Compound, Space group, Functional, Volume per atom [A^3/atom], lab value
anatase-type SnO₂, I4₁/amd, r²SCAN, 13.6, SnO2 (P42/mnm): volume 11.92 Å³/atom (diffraction)
rhombohedral Ca₂P₂Se₆, R-3, r²SCAN+rVV10, 26.8, Ca2P2Se6 (P21/c): volume 24.90 Å³/atom (diffraction)
triclinic GdCs₃O₃, P-1, r²SCAN, 27.4, -
trigonal GaY₃PI, P3m1, r²SCAN, 26.6, -
TmPdAl, Pnma, r²SCAN, 19.1, -
orthorhombic Sn₆NiEr₂, Cmmm, r²SCAN, 23.8, -
trigonal BaGe₂H, P3m1, r²SCAN+rVV10, 21.7, -
cubic Ni₂ZrAs, Fm-3m, PBE, 14.5, -
Pd3Bi2S2, I213, r²SCAN, 21.1, -
orthorhombic SnHfO₄, Cmmm, r²SCAN+rVV10, 12.3, -
tetragonal Mo₂CsAs₂, I4/mmm, r²SCAN+rVV10, 24.0, -
orthorhombic Ga₂NiLa, Cmmm, r²SCAN, 19.8, -
hexagonal ScS, P6₃/mmc, r²SCAN, 18.0, ScS (Fm-3m): volume 17.23 Å³/atom (diffraction)
cubic Pt₄BaCs, F-43m, r²SCAN+rVV10, 21.1, -
tetragonal ZnCu, P4/nmm, r²SCAN, 12.5, ZnCu (Pm-3m): volume 12.77 Å³/atom (diffraction)
LaSnI, I4/mmm, r²SCAN+rVV10, 32.1, -
hexagonal AlSrGe, P-6m2, PBE, 25.8, -
rhombohedral LiB, R-3m, r²SCAN+rVV10, 11.3, -
BaZnF4, I41/a, r²SCAN, 16.6, "BaZnF4 (Cmc21): volume 14.85 Å³/atom (295 K, diffraction)"
tetragonal OsLaSi, P4/nmm, r²SCAN, 21.7, -
tetragonal AgMg₂, I4/mmm, r²SCAN, 19.3, -
hexagonal OsTh₂, P6/mmm, r²SCAN+rVV10, 28.7, -
B2S2O9, C2, r²SCAN+rVV10, 10.4, -
ZnAl2Sb2I2, P-4m2, r²SCAN+D4, 32.9, -